MgSnN2 (magnesium tin nitride) (P3m1), -3% (0001) biaxial strain
functional: GGA-PBE
a: 3.349 Å
length of lattice vector c: 5.700 Å
density: 5.129 g/cm3
average nearest-neighbour interatomic distance: 2.042 Å
distance from tin to the closest atom in its first coordination shell: 2.000 Å
largest Sn–ligand distance in the first coordination shell: 2.128 Å

SnTiS2Se2 (C2/m)
functional: PBE+D3(BJ)
a: 13.10 Å
lattice constant b: 3.580 Å
length of lattice vector c: 6.450 Å
density: 4.853 g/cm3
average nearest-neighbour interatomic distance: 2.529 Å
conventional unit-cell parameter β: 118.4 deg

half-Heusler zirconium nickel tin (F-43m)
functional: GGA-PBEsol
a: 6.070 Å
density: 7.978 g/cm3
average nearest-neighbour interatomic distance: 2.628 Å
distance from tin to the closest atom in its first coordination shell: 2.628 Å
largest Sn–ligand distance in the first coordination shell: 2.628 Å
experiment: a = 6.109 Å (neutron powder diffraction), density = 7.81 g/cm³ (MgAgAs type, X-ray density, X-ray powder diffraction)

GaInSeTe (P-6m2), +1% (0001) biaxial strain
functional: PBE+D3(BJ)
a: 4.085 Å
length of lattice vector c: 16.59 Å
density: 5.418 g/cm3
average nearest-neighbour interatomic distance: 2.652 Å
distance from selenium to the closest atom in its first coordination shell: 2.573 Å
largest Se–ligand distance in the first coordination shell: 2.573 Å

Al6AgAuHf4 (C2/m)
functional: GGA-PBEsol
a: 9.001 Å
lattice constant b: 5.287 Å
length of lattice vector c: 9.155 Å
density: 9.570 g/cm3
average nearest-neighbour interatomic distance: 2.761 Å
conventional unit-cell parameter β: 109.9 deg

MnBa2B2O6 (R-3m)
functional: PBE+U
a: 5.449 Å
length of lattice vector c: 17.11 Å

antifluorite disodium oxide, uniaxial [111] strain of +2.4%
functional: GGA-PBE
a: 5.615 Å
density: 2.327 g/cm3
average nearest-neighbour interatomic distance: 2.416 Å
distance from sodium to the closest atom in its first coordination shell: 2.416 Å
largest Na–ligand distance in the first coordination shell: 2.478 Å
avg. transverse strain ε_T: -0.639 %
experiment: unstrained Na2O (Fm-3m): a = 5.55 Å (295 K); unstrained Na2O (fluorite, Fm-3m): density = 2.39 g/cm³ (X-ray)

CdMgPI (P3m1), -0.5% (0001) biaxial strain
functional: PBE+D3(BJ)
a: 4.324 Å
length of lattice vector c: 7.482 Å
density: 4.038 g/cm3
average nearest-neighbour interatomic distance: 2.555 Å
distance from phosphorus to the closest atom in its first coordination shell: 2.406 Å
largest P–ligand distance in the first coordination shell: 2.498 Å

ZrTiPb2O6 (P4/mmm)
functional: GGA-PBE
a: 4.101 Å
length of lattice vector c: 8.114 Å
density: 7.903 g/cm3
average nearest-neighbour interatomic distance: 2.163 Å

La3Si2 (P4/mbm), -2.4% (001) biaxial strain
functional: r²SCAN
a: 7.746 Å
length of lattice vector c: 4.562 Å
density: 5.737 g/cm3
average nearest-neighbour interatomic distance: 2.872 Å
distance from silicon to the closest atom in its first coordination shell: 2.386 Å
largest Si–ligand distance in the first coordination shell: 2.386 Å
experiment: unstrained La3Si2 (P4/mbm): a = 7.87, c = 4.5 Å, density = 5.633 g/cm³ (X-ray)

B27 titanium monosilicide, +1% (100) biaxial strain
functional: GGA-PBEsol
a: 6.400 Å
lattice constant b: 3.657 Å
length of lattice vector c: 5.014 Å
density: 4.298 g/cm3
average nearest-neighbour interatomic distance: 2.486 Å
distance from silicon to the closest atom in its first coordination shell: 2.407 Å
experiment: TiSi (Pnma): a = 6.55, b = 3.64, c = 4.99 Å (published cell of synthetic TiSi, on the paper's own axes); unstrained TiSi (Pnma): density = 4.21 g/cm³ (X-ray)

Ga3InP3As (Cm)
functional: GGA-PBEsol
a: 13.14 Å
lattice constant b: 3.958 Å
length of lattice vector c: 6.866 Å
density: 4.642 g/cm3
average nearest-neighbour interatomic distance: 2.386 Å
conventional unit-cell parameter β: 99.82 deg

AlAsO4 (aluminium arsenate) (I-4), -0.8% (001) biaxial strain
functional: GGA-PBEsol
a: 5.081 Å
length of lattice vector c: 7.610 Å
density: 2.804 g/cm3
average nearest-neighbour interatomic distance: 1.706 Å
distance from oxygen to the closest atom in its first coordination shell: 1.696 Å
largest O–ligand distance in the first coordination shell: 1.756 Å
experiment: unstrained AlAsO4 (alarsite, P3121): density = 3.32 g/cm³

GaInO3 (Cm), -3% (100) biaxial strain
functional: GGA-PBE
a: 13.12 Å
lattice constant b: 3.129 Å
length of lattice vector c: 6.254 Å
density: 6.204 g/cm3
average nearest-neighbour interatomic distance: 1.965 Å
distance from gallium to the closest atom in its first coordination shell: 1.895 Å

MnScRbF6 (Imma)
functional: PBE+U
a: 7.606 Å
lattice constant b: 7.819 Å
length of lattice vector c: 11.04 Å

AgLiSe (P4/nmm)
functional: GGA-PBEsol
a: 3.983 Å

NiAs-type chromium antimonide, in the ferromagnetic phase
functional: GGA-PBEsol
a: 3.945 Å
length of lattice vector c: 5.733 Å
density: 7.469 g/cm3
average nearest-neighbour interatomic distance: 2.691 Å
experiment: CrSb (P63/mmc): a = 4.108, c = 5.44 Å (diffraction); CrSb (hexagonal, P63/mmc): density = 7.11 g/cm³ (298 K)

Mo2W2Se7Te (P3m1)
functional: PBE+D3(BJ)
a: 3.303 Å
length of lattice vector c: 25.70 Å
density: 8.481 g/cm3
average nearest-neighbour interatomic distance: 2.547 Å

Ba2CaTi3O9 (P4/mmm)
functional: GGA-PBE
a: 3.986 Å
length of lattice vector c: 11.95 Å
density: 5.269 g/cm3
average nearest-neighbour interatomic distance: 2.139 Å

Zr2CN (P4/mmm), +1.2% (001) biaxial strain
functional: GGA-PBE
a: 3.331 Å
length of lattice vector c: 4.627 Å
density: 6.743 g/cm3
average nearest-neighbour interatomic distance: 2.313 Å
distance from nitrogen to the closest atom in its first coordination shell: 2.313 Å
largest N–ligand distance in the first coordination shell: 2.355 Å

NbTaO5 (Pmn21), +3% (001) biaxial strain
functional: DFT-LDA
a: 3.926 Å
lattice constant b: 3.984 Å
length of lattice vector c: 12.59 Å
density: 5.970 g/cm3
average nearest-neighbour interatomic distance: 1.878 Å
distance from niobium to the closest atom in its first coordination shell: 1.784 Å

PdMnSbBi (P3m1), +0.75% (0001) biaxial strain
functional: GGA-PBEsol
a: 4.211 Å
length of lattice vector c: 5.495 Å
density: 9.683 g/cm3
average nearest-neighbour interatomic distance: 2.727 Å
distance from palladium to the closest atom in its first coordination shell: 2.666 Å
largest Pd–ligand distance in the first coordination shell: 2.829 Å

GaScMgO4 (R3m), uniaxial [0001] strain of +0.5%
functional: GGA-PBEsol
a: 3.295 Å
length of lattice vector c: 25.17 Å
density: 4.274 g/cm3
average nearest-neighbour interatomic distance: 1.972 Å
distance from oxygen to the closest atom in its first coordination shell: 1.903 Å
largest O–ligand distance in the first coordination shell: 2.155 Å

monoclinic manganese metavanadate, -2% (010) biaxial strain
functional: GGA-PBEsol
a: 9.082 Å
lattice constant b: 3.542 Å
length of lattice vector c: 6.428 Å
density: 4.435 g/cm3
average nearest-neighbour interatomic distance: 1.761 Å
distance from manganese to the closest atom in its first coordination shell: 1.943 Å
experiment: MnV2O6 (C2/m): a = 9.301, b = 3.532, c = 6.752 Å (powder XRD, on the paper's own axes)